Computed values

Formula  Space group  Case  Functional  Remark  Result  experimental value
NbSn2Se3Te3  P3m1  -  PBEsol+DMFT  -  calculated band gap 0.00 eV  -
CrPbF6  R-3m  -  HSEsol  -  largest spin moment on one atom 2.014 μB  -
Pt3Mo  Pm-3m  under biaxial strain of +0.75% in the (001) plane  PBEsol+SOC  -  net moment 0.39 μB per atom  -
C4Cl4S3  P-1  under 1 GPa  rVV10  -  volume 19.2 Å³ per atom  C4Cl4S3 (P-1) at ambient pressure: volume = 21.18 Å³/atom (180 K, diffraction)
VNi2AuS4  P-42m  in the AgNi2VS4 lattice  HSE06  -  largest spin moment on one atom 0.926 μB  -
Hg2Mg2SeTe3  R3m  -  GGA-PBEsol  doubtful: it relaxed to a cell whose proportions differ from the given one's by over 8%  energy of formation -0.50 eV per atom  -
Cd2MgCaBa2Sb2As2  Cm  -  PET-MAD-S 1.6 (machine-learned potential)  without LO-TO splitting  top optical phonon 226 cm⁻¹  -
Sc6Co3AsP2  C2  at 2.5 GPa  HSE06  -  density of states within about 0.4 eV of the Fermi level 0.383 states/eV per atom  -
WCaS4  I41/a  -  HSE06  -  calculated smallest direct gap 1.742 eV; median energy of the optical transitions 4.819 eV  -
AlTi4N3  P63/mmc  under biaxial strain of +1.2% in the (0001) plane  GGA-PBEsol  -  lattice constant a 3.001 Å; lattice constant c 23.10 Å; density 4.801 g/cm³; mean distance to the nearest neighbour 2.175 Å; shortest distance from N to its first shell of neighbours 2.060 Å; longest distance from N to its first shell of neighbours 2.130 Å  unstrained AlTi4N3 (P63/mmc): a = 2.988 Å (powder, X-ray diffraction), density = 4.6 g/cm³ (ceramic)
TiTa2Ge6  C222  +2.4% uniaxial strain along [001]  BEEF-vdW  -  volume 16.5 Å³ per atom  -
Ge3SnSe2Te2  P4/mmm  -  GGA-PBEsol  -  volume 25.2 Å³ per atom  -
Zn4O3Se  I-42m  -  MACE-MPA-0 (machine-learned potential)  -  elastic constant C44 52.01 GPa; Poisson's ratio (Hill average) 0.345; longitudinal speed of sound in a polycrystal 5.219 km/s; transverse speed of sound in a polycrystal 2.541 km/s; elastic Debye temperature 347.8 K  -
ZrTe (zirconium monotelluride)  P-6m2  uniaxial [1-100] strain of -3%  PET-MAD-S 1.6 (machine-learned potential)  -  volume 24.1 Å³ per atom  unstrained ZrTe (P-6m2): volume = 23.68 Å³/atom (diffraction)
In2Ge2O7 (indium germanate)  P43212  -  r²SCAN  -  static permittivity 12.3  -
Zn5MgSe2Te4  P3m1  under biaxial strain of +1.2% in the (0001) plane  GGA-PBEsol  -  mean electron mass 0.11 electron masses  -
CdZn2STe2  C222  +2% biaxial strain in the (001) plane  HSE06  -  calculated band gap 0.66 eV  -
In3S4  Cmmm  in the Sc3S4 lattice  r²SCAN  -  density of states within about 0.2 eV of the Fermi level 0.125 states/eV per atom; shear modulus (Hill average) 49.10 GPa; Young's modulus (Hill average) 127.3 GPa; Poisson's ratio (Hill average) 0.297; longitudinal speed of sound in a polycrystal 5.504 km/s; transverse speed of sound in a polycrystal 2.960 km/s  -
Rh5Ir5Mn2  Pmmm  applied [010]–[100] shear of +1.5%  GGA-PBEsol  -  density of states within about 0.4 eV of the Fermi level 1.034 states/eV per atom; spin polarisation near the Fermi level 22.38 %; largest spin moment on one atom 2.537 μB; energy relative to the unstrained cell 2.253 meV/atom; shear stress 3.526 GPa  -
U2N2Te  I4/mmm  applied [100]–[001] shear of +5.4%  HSE06  doubtful  calculated band gap 0.33 eV  -
NiGdSb2  P4/nmm  -  GGA-PBEsol  -  lattice constant a 4.312 Å; lattice constant c 9.339 Å; density 8.790 g/cm³; mean distance to the nearest neighbour 2.801 Å  -
K2TiBr6 (potassium hexabromotitanate)  I4/m  -  PET-OMat-S+D3(BJ) (machine-learned potential)  -  elastic constant C44 6.71 GPa; Poisson's ratio (Hill average) 0.325; longitudinal speed of sound in a polycrystal 2.565 km/s; transverse speed of sound in a polycrystal 1.305 km/s; elastic Debye temperature 139.5 K  -
Cu4RhMo  F-43m  -  r²SCAN  -  energy of formation 0.12 eV per atom  -
Ti5In3  P63/mcm  -  SevenNet-0 (machine-learned potential)  -  shear modulus (Hill average) 21.62 GPa; Young's modulus (Hill average) 60.48 GPa; elastic constant C11 129.5 GPa; elastic constant C12 88.08 GPa; elastic constant C13 82.14 GPa; elastic constant C33 129.2 GPa  -
Pb3Se4  C2/m  in the Sn3Se4 lattice  HSE06  -  calculated band gap 0.00 eV  -
Ga3AgSr  I4mm  -  SCAN+rVV10  -  calculated band gap 0.00 eV  -
ZrSHCl  R3m  -  mTASK  doubtful  hole mass (harmonic mean over directions) 0.878 m_e  -
Cu3AsSe3  R3c  -  r²SCAN  -  volume 19.3 Å³ per atom  -
YTaBi2O8  Imm2  -  r²SCAN  -  mean electron mass 0.69 electron masses  -
SnCa6SiO2  P4/mmm  -  GGA-PBEsol  -  volume 21.1 Å³ per atom  -
Sn8Au2Ag3Co  Pm  -  PET-OMat-S (machine-learned potential)  -  energy of formation -0.04 eV per atom  -
Al2CoIr  P4/mmm  under biaxial strain of +2% in the (001) plane  PBEsol+DMFT  -  largest lasting moment of a d shell in the paramagnet 0.253 μB; largest instantaneous moment of a d shell 1.356 μB; mass enhancement of the quasiparticles 1.501  -